Computed values

monoclinic AsO₄Y [P2₁/c, no. 14] was studied in PBEsol (remark: without LO-TO splitting), where its ω_max(Γ) equals 788 cm⁻¹. When AsO4Y (I41/amd) is measured, the highest zone-centre phonon is 888 cm⁻¹ (powder, Raman).
Within r2SCAN, orthorhombic Fe₄Ni₂PdPt [Cmmm, no. 65] (pressurized to 10 GPa) is found to have a magnetic moment per atom of 1.74 Bohr magnetons per atom.
Within r2SCAN, ZnGaNO [Pca21] (-3% uniaxial strain along [100]) is found to have a largest Ga–ligand distance in the first coordination shell of 1.929 angstrom and an average transverse strain of 0.902 %.
orthorhombic BaLiTe₃Y [Cmcm, no. 63] was studied in BLYP, where its average volume per atom equals 34.9 Å3/atom.
Mo2VN [P63/mmc] was studied in r2SCAN (remark: doubtful: it includes the strain energy of another functional's geometry), where its ΔEf equals -0.01 eV atom⁻¹.
monoclinic Bi₆Ce₂LaSn₃ [C2/m, no. 12] (ε = +3% along [010], all other strain components zero) was studied in PBEsol, where its DOS near EF (about ±0.4 eV) equals 1.796 states/eV per atom, its total energy per atom referenced to zero strain equals 6.737 meV/atom and its σ_uniaxial (tensile > 0) equals 2.403 GPa.
Within LDA, monoclinic Co₂Ni₃Pt₂ [C2/m, no. 12] is found to have a theoretical electronic band gap of 0.00 eV.
orthorhombic Au₂BiK₄P [Amm2, no. 38] (uniaxial strain ∥ [100]: -2%) was studied in HSE06, where its effective mass of electrons equals 0.34 m₀.
Within LAK, hexagonal CsLa₂O₄Rb [P-6m2, no. 187] is found to have a median energy of optical excitations of 8.864 eV.
monoclinic F₂Ge₆H₁₈N₂Pd [C2/m, no. 12] was studied in r2SCAN+rVV10, where its average volume per atom equals 11.9 Å3/atom.
brookite TiO2 [Pbca] was studied in CHGNet 0.3.0 (machine-learned potential), where its average volume per atom equals 11.0 Å3/atom. In the lab, it shows a volume of 10.72 Å³/atom (diffraction).
orthorhombic In₂PbPd₈Sb₄Sn [Cmmm, no. 65] was studied in PBEsol, where its average volume per atom equals 20.0 Å3/atom.
monoclinic Au₂MgS₃SeSi [Cm, no. 8] was studied in r2SCANh, where its theoretical Eg (direct) equals 2.408 eV and its median energy of optical excitations equals 6.060 eV.
Within HSE06, tetragonal AgCaPb₂ [P4/nmm, no. 129] is found to have an average volume per atom of 27.0 Å3/atom.
orthorhombic Ag₂PdSr [Cmcm, no. 63] was studied in HSE06, where its DOS near EF (about ±0.2 eV) equals 0.264 states/eV per atom.
orthorhombic Ge₄HfPt₄Zr₂ [Immm, no. 71] (pressurized to 8 GPa) was studied in MVS (remark: doubtful: the average over energy may be far from the value at the Fermi level itself, and can even change the other way), where its DOS near EF (about ±0.4 eV) equals 0.293 states/eV per atom.
NiAs-type BaO [P6₃/mmc, no. 194] (pressurized to 12 GPa) was studied in r2SCAN (remark: doubtful: two programs disagree under PBEsol), where its directionally averaged hole effective mass (harmonic mean) equals 1.044 m₀.
Within r2SCAN, tetragonal O₂TeY₂ [I4/mmm, no. 139] is found to have an average volume per atom of 19.2 Å3/atom.
triclinic C₄H₆N₂O₄ [P-1, no. 2] (pressurized to 3 GPa) was studied in r2SCAN+D3(BJ), where its theoretical Eg (direct) equals 3.378 eV.
orthorhombic AgAuGa₂ [Cmcm, no. 63] (constrained to the AuZnGa₂ lattice) was studied in r2SCAN, where its DOS near EF (about ±0.2 eV) equals 0.293 states/eV per atom.
Within HSE06, trigonal Au₄Bi₃Ga₃ [P3m1, no. 156] (+0.5% (0001) biaxial strain) is found to have a theoretical electronic band gap of 0.00 eV.
γ′-Co₃Ti was studied in MVS (remark: doubtful), where its DOS near EF (about ±0.2 eV) equals 0.935 states/eV per atom, its average electron speed at the Fermi level equals 2.556 10⁵ m/s, its spin polarization P close to the Fermi level equals -91.65 % and its maximum local spin moment equals 1.259 μB.
Within PET-OMat-S (machine-learned potential), MnPt3 [P63/mmc] is found to have an elastic constant C44 of 53.62 GPa, a ν_VRH of 0.343, a longitudinal wave velocity of the polycrystalline aggregate of 4.066 km s⁻¹, a vt (polycrystal) of 1.986 km s⁻¹ and a θD from the mean sound velocity of 268.1 K.
trigonal C₃Ge₂S₃SiZn₃ [P31m, no. 157] (ordered P31m structure with 67% unlike-atom pairs) was studied in rSCAN, where its theoretical electronic band gap equals 1.81 eV.